Simulation summary

Ga<sub>2</sub>AlAs<sub>2</sub>Sb (P1) by DFT (PBE) → lattice constant a 4.179 Å, cell length b 7.227 Å, unit-cell parameter c 11.02 Å
Si<sub>5</sub>CGe<sub>4</sub>(100) surface (Imm2), 7.5 Å slab by DFT (PBE) (remark: doubtful: the gap is so narrow that the bands may be crossed or inverted) → calculated lowest direct bandgap 0.195 eV
Na<sub>4</sub>Zn<sub>4</sub>SiCSe<sub>2</sub> (I4mm) by DFT (PBEsol) → CBM effective mass 1.04 mₑ
alpha-PtO2 (P-3m1), sheet, 1 layer by DFT (PBEsol) (remark: doubtful) → harmonic mean of the directional hole effective masses 2.723 mₑ
CoTi (Pm-3m) by EAM (force field) → longitudinal sound speed in the polycrystalline material 5.199 km s⁻¹, aggregate shear-wave velocity V<sub>S</sub> 2.190 km s⁻¹, Debye temperature from elastic wave velocities 304.6 K [lab value: Debye temperature 400 K (from elastic constants, quoted from Siethoff)]
W<sub>2</sub>MoS<sub>3</sub>Se<sub>3</sub> (Cm), 2D form, 2 layers thick by PBE0@PBE (remark: doubtful) → ionization potential (IP) 5.93 eV
Ga<sub>2</sub>CS(11-20) surface (R3m), 7.0 Å slab by PBE+D3(BJ) → CBM depth below vacuum 4.22 eV
La<sub>2</sub>NiZnO<sub>6</sub> (R-3), neutral missing Zn atom (V<sub>Zn</sub>), calculated in a cell of 40 atoms by DFT (PBE) → total magnetization of the cell 2 μ_B, largest local magnetic moment (spin contribution) 0.158 μ_B
ThCd<sub>3</sub>(0001) surface (P6<sub>3</sub>/mmc), 7.3 Å slab by DFT (r2SCAN) → calculated bandgap energy 0.00 eV
RuCoSi<sub>2</sub>(100) surface (P2<sub>1</sub>), 13.7 Å slab by DFT (PBE) (remark: doubtful: it includes the strain energy of another functional's geometry) → specific surface energy 2.40 J/m^2
Cu2ScGaO4 (P-3m1), Ti substituting for Ga, 1 in 4 by hybrid DFT (HSE06) (remark: doubtful: the step to a band edge, which was taken from another method's bands, may not hold here) → calculated max. energy gap near E<sub>F</sub> 1.323 eV, calculated energy gap between occupied and unoccupied states 1.323 eV
theta-Al<sub>2</sub>O<sub>3</sub>(100) surface, 17.4 Å slab by PBE+D3 → ionization potential (IP) 6.82 eV
Bi<sub>2</sub>Si<sub>3</sub>O<sub>9</sub> (P6<sub>3</sub>/m), Hf substituting for Bi (Hf<sub>Bi</sub>), sublattice concentration 1/4 by DFT (PBEsol) → lattice constant a 6.711 Å, unit-cell parameter c 9.855 Å, average nearest-neighbor distance at the 3-coordinate dopant site 2.047 Å, ΔV/V (per-atom volumes) 0.037 %
Ga3Ge2 (R-3m) by DFT (PBE) → calculated bandgap energy 0.00 eV
B2SbAs (P-4m2) by DFT (PBEsol) → atomic volume 15.7 Å^3/atom
ZrS<sub>2</sub> (P-3m1), 2D form, 2 layers thick by PBE+D3(BJ) → energy of cleavage 0.43 J/m^2